r2SCAN meta-GGA run on B2 NiAl [Pm-3m] finished: bulk elastic modulus = 184 GPa; vs experiment: bulk modulus = 166 GPa
PET-OMat-S (machine-learned potential) run on tetragonal Ni4Ta3 [I4/mmm] finished: bulk elastic modulus = 205 GPa
DFT (PBEsol) run on hexagonal manganese diboride [P6/mmm], on the lattice of NbB2 finished: bulk elastic modulus = 46 GPa; vs experiment: unstrained MnB2 (P6/mmm): bulk modulus = 169.9 GPa (powder, X-ray diffraction in a diamond anvil cell)
HSE06 hybrid DFT run on trigonal CaGe2S3 [P-3m1] finished: bulk elastic modulus = 66 GPa
DFT (PBEsol) run on HgMgTe2 [P63mc] finished: bulk elastic modulus = 39 GPa
DFT (PBEsol) run on trigonal GaIn6Sr2 [P-3m1] finished: bulk elastic modulus = 42 GPa
PET-OMAD-S+D3(BJ) (machine-learned potential) run on monoclinic Al5GaP4As2 [Cm] finished: bulk elastic modulus = 82 GPa
MACE-MPA-0 (machine-learned potential) run on rhombohedral CdNaBr3 [R-3] finished: bulk elastic modulus = 20 GPa